Simulation summary

Within DFT-PBE, thortveitite-type Cd2As2O7 (C2/m, monoclinic) (-0.75% biaxial strain in the (001) plane) is found to have a lattice parameter a of 7.064 Å, a length of lattice vector b of 9.177 Å, a c-axis length of 4.996 Å, a mass density of 5.097 g cm⁻³, a mean NN distance of 1.814 Å and a smallest first-neighbour distance of oxygen of 1.705 Å. In the lab, Cd2As2O7 (C2/m) shows a = 6.945, b = 9.037, c = 4.853 Å (X-ray diffraction, on the paper's own axes).